Calculated properties

formula; symmetry; system; theory; remark; cell volume per atom [Å^3/atom]; experiment
Ru3Ir2Ni2; R-3m; +2% biaxial strain in the (10-10) plane; r²SCAN; -; 13.4; -
CsCl-type InRh; -; +1.5% uniaxial strain parallel to [111]; r²SCAN+rVV10; -; 16.5; unstrained InRh (Pm-3m): volume = 16.32 Å³/atom (diffraction)
ruthenium tetraphosphide; C222_1, No. 20; -; HSE12s+SOC; -; 15.2; RuP4 (P-1): volume = 15.44 Å³/atom (diffraction)
Sn2Cu2Y; P4/nmm, No. 129; ε_biax = +2% in the (001) plane; GGA-PBEsol; -; 20.1; -
C2H6IBi; Pbca, No. 61; -; PET-OMAD-S+D3(BJ) (machine-learned potential); -; 13.3; -
SnIn2Se; Fdd2, No. 43; -; r²SCAN; -; 33.2; -
Ga2In2P3As; R3m, No. 160; -; GGA-PBEsol; -; 23.4; -
In2SSe2; Immm, No. 71; -; GGA-PBEsol; -; 24.5; -
BeHg3Te4; R3m, No. 160; -; HSE; -; 32.0; -
Nb2WSi3C6; P3m1; +2% uniaxial strain along [1-100]; GGA-PBEsol; -; 12.0; -
Fe6CGe2; P-62m; -; HSE; doubtful: the cell isn't fully relaxed; 12.4; -
Co11Si5; Pm-3m, No. 221; -; HSE; -; 10.8; -
ZnMg3O4; Cmmm, No. 65; -; PET-OMat-S (machine-learned potential); -; 9.8; -
C26H28N4O2; P2_1/c, No. 14; pressurized to 1 GPa; HSE06+D3(BJ); -; 8.4; C26H28N4O2 (P21/c) at ambient pressure: volume = 9.32 Å³/atom (243 K, diffraction)
Sn4AuCu2; R-3m, No. 166; pressurized to 2.5 GPa; r²SCAN; -; 20.7; -
TlNa2PS4; I-42m, No. 121; -; GGA-PBEsol; -; 24.2; -
SnZr3N; Cmcm, No. 63; -; LDA; -; 17.5; -
rocksalt cesium fluoride; Fm-3m, No. 225; -; AM05; -; 27.5; volume = 27.11 Å³/atom (diffraction)
CaSiSe3; Pm-3m, No. 221; -; HSE; -; 23.1; -
Sn2AgAuNi; P3m1, No. 156; -; r²SCAN; -; 19.4; -
Au2Ge; Fm-3m, No. 225; -; AM05; -; 18.8; -
Pb2IrCa; Cmcm, No. 63; ε_biax = +1% in the (001) plane; GGA-PBEsol; -; 23.9; -
Ga5Al3Ca2; Amm2, No. 38; -; r²SCAN+SOC; -; 20.4; -
B2 PdCu; Pm-3m; -; HSE; -; 13.5; volume = 13.34 Å³/atom (diffraction)